When orthorhombic Cu1 Ni1 Te3 (space group Cmc2₁, no. 36) is calculated with r²SCAN, the volume per atom is 22 A^3/atom.
We ran r²SCAN on rhombohedral Ag1 Cr1 Se2 (space group R3m, no. 160) and found that its volume per atom is 21 A^3/atom. When it is measured, the volume is 20.74 Å³/atom (300 K, diffraction).
When hexagonal Ge2 Ni3 Sc1 (space group P6₃/mmc, no. 194) is calculated with r²SCAN, the volume per atom is 14 A^3/atom.
When monoclinic Mn2 Nb3 O12 V1 (space group Pc, no. 7) is calculated with r2SCAN+U, the volume per atom is 11 A^3/atom.